DFT results

crystal & symmetry & functional & highest mode slope [cm-1/GPa] & highest mode Gruneisen parameter & least Gruneisen parameter of modes from 50 cm-1 & bulk modulus [GPa] & observed \\
\hline
Hf3YN4 & P63/mmc & r²SCAN & 3.6 & 1.62 & 1.39 & 242 & - \\
delta-WN & P-6m2 & r²SCAN & 3.7 & 3.07 & 1.91 & 399 & bulk modulus = 342 GPa (powder, hydrostatic volume compression) \\
OsCeSi & P4/nmm & r²SCAN & 2.5 & 0.54 & 0.36 & 78 & - \\
GaCd2AgO4 & I-42m & r²SCAN & 5.4 & 0.81 & -2.9 & 97 & - \\
Mn5B6 & Cmmm & r²SCAN & 5.5 & 1.47 & 1.1 & 237 & - \\
CdZn2Se3 & Cc & r2SCAN+rVV10 & 6.8 & 1.90 & -1.7 & 63 & - \\
In2MgS4 & Fd-3m & r²SCAN & 6.6 & 1.35 & -0.8 & 73 & - \\
BiSr3O6 & R-3 & r²SCAN & 7.6 & 1.12 & -0.8 & 84 & - \\